Compound & Symmetry & Functional & Cell volume per atom [Å³ per atom] & expt. \\
\hline
Hf$_{7}$Si & Pnma, No. 62 & r2SCAN & 21.4 & - \\
Th$_{2}$HfO$_{6}$ & Pbcn, No. 60 & r2SCAN & 13.9 & - \\
CoGa$_{2}$O$_{5}$ & Pnnm, No. 58 & r2SCAN+U & 12.4 & - \\
NiAs-type TiSe & - & r2SCAN & 18.1 & volume = 17.06 Å³/atom (diffraction) \\
LiBeP & P4/nmm & r2SCAN & 13.0 & volume = 13.15 Å³/atom (diffraction) \\
Th$_{2}$GaSi$_{3}$ & Imm2, No. 44 & r2SCAN & 21.0 & - \\
GaHf$_{3}$N$_{5}$ & C2/m, No. 12 & r2SCAN & 12.4 & - \\
Rh3Ge7 & Im-3m & r2SCAN & 16.3 & - \\
K2Ta3Br9 & C2/m & HSEsol & 29.6 & - \\
Cs2SiH6 & Fm-3m & r2SCAN & 17.2 & - \\
Ta3N2 & Cm & r2SCAN & 12.3 & - \\
Ti$_{3}$CrC & P4/nmm, No. 129 & r2SCAN & 13.6 & - \\
Li$_{2}$GaAlTe$_{4}$ & I$\bar{4}$, No. 82 & r2SCAN+rVV10 & 29.6 & - \\
Bi$_{2}$O$_{3}$ & P2$_{1}$2$_{1}$2$_{1}$, No. 19 & r2SCAN & 15.8 & Bi2O3 (P-421c): volume = 16.88 Å³/atom (diffraction) \\
GaCrMoTe$_{4}$ & P2$_{1}$/m, No. 11 & r2SCAN+rVV10 & 26.1 & - \\
TiWSn$_{2}$ & P$\bar{1}$, No. 2 & r2SCAN & 20.4 & - \\